YHf2Zn6 in P6/mmm, neutral Y_{Zn}, 27-atom cell, chemical potentials of the pure elements by mBEEF (remark: doubtful: it includes the strain energy of another functional's geometry) => formation energy E_f 2.55 eV
BaGa2Ge2 in P-3m1 by BEEF-vdW (remark: doubtful: it includes the strain energy of another functional's geometry) => ΔH_f -0.33 eV per atom
BaBiBO4 in P-1, neutral O vacancy (site 1 of 3), 28-atom cell, from the pure elements by PBEsol+D3(BJ) (remark: doubtful: it includes the strain energy of another functional's geometry) => formation energy E_f 5.76 eV
Ta2PdAl3 (10-10) surface in P63/mmc, 4.5 Å thick film by EAM (force field) => E_surf 1.24 J m-2
La8CuSn2 (010) surface in P-1, 12.9 Å thick film by HSE03 => density of states within about 0.2 eV of the Fermi energy 0.727 states/eV per atom
Ir5Al6 in Immm by r2SCAN+rVV10 => ΔH_f -0.96 eV per atom
SrAc2S2H4 (100) surface in I4/mmm, 6.2 Å thick film by HSE06 => EA 2.55 eV
BaSn2Ge in I-42m by PBEsol => mean atomic volume 28.1 A^3/atom
BaMnS2O8 in P321, neutral O_{i}, 36-atom cell, chemical potentials of the pure elements by BEEF-vdW (remark: doubtful: it includes the strain energy of another functional's geometry) => formation energy E_f 2.22 eV
As2OS2 in P1, sheet, 2 layers by LDA => electron effective mass m* 1.33 m_0
Nb2WS5Se in Cm, 2D sheet, 2-layer-thick film by HSE06+D3(BJ) => calculated energy band gap 0.00 eV
BeHgS2 (11-20) surface in R3m, 5.6 Å thick film by r2SCAN+D4 => E_surf 0.35 J m-2
chalcopyrite CuInS2 in I-42d, Mo_{Cu}, 25% Mo doping by HSE06 => calculated widest band gap in the vicinity of the Fermi level 0.275 eV, calculated gap between the highest occupied and lowest unoccupied levels 0.000 eV; vs experimental value: undoped CuInS2 (chalcopyrite, I-42d): band gap = 1.53 eV
Ti4VCrN6 in C2/m, neutral Cr_{Ti} (site 2 of 2), 24-atom supercell by r2SCAN (remark: doubtful) => density of states within about 0.4 eV of the Fermi energy 0.365 states/eV per atom, spin polarisation of the electronic states near the Fermi level -7.68 %, total magnetic moment per cell 6.819 μB, largest atomic spin magnetic moment 2.395 μB
Zr2RuGa3 (10-10) surface in P63/mmc, 4.5 Å thick film by vdW-DF3-opt2 (remark: doubtful: it includes the strain energy of another functional's geometry) => E_surf 1.71 J m-2
Sc9Ga3O2 in P-3m1, neutral V_{Ga} (site 2 of 2), 28-atom cell, chemical potentials of the pure elements by r2SCAN (remark: doubtful: the cell, or its vacuum, may be too small for this result) => formation energy E_f 3.20 eV
C54 TiSi2 in Fddd, Pd substituting for Si, 1 in 24 by HSE03 => density of states within about 0.4 eV of the Fermi energy 0.367 states/eV per atom
SrCaSi4 in I-4m2, Zr_{Ca}, 1 in every 5 substituted by OFR2 (remark: doubtful: it includes the strain energy of another functional's geometry) => substitution energy 0.72 eV
NbV2C2 (11-20) surface in R-3m, 7.5 Å thick film by HSE03 => calculated energy band gap 0.00 eV
Mg2MnSe3 in Imm2 by r2SCAN (remark: not the ground state; doubtful) => orientationally averaged effective hole mass (harmonic average) 0.543 m_0
Hf3N in P6322 by SevenNet-l3i5 (machine-learned potential) => mean atomic volume 17.4 A^3/atom
Cu4In3AlSe8 in P1, Zn_{In} (site 1 of 3), 1 in every 6 substituted by HSE06 => calculated widest band gap in the vicinity of the Fermi level 1.195 eV, calculated gap between the highest occupied and lowest unoccupied levels 0.000 eV; vs experimental value: CuIn0.75Al0.25Se2 (alloy, I-42d): band gap = 1.25 eV (film, long-wavelength edge of solar-cell quantum efficiency)
Rh2Al5 in P63/mmc, Mg substituting for Rh (12-fold site), 1 in 8 by vdW-DF2 (remark: doubtful: it includes the strain energy of another functional's geometry) => substitution energy 3.36 eV
MnSn in P6/mmm by PBEsol => mean atomic volume 17.9 A^3/atom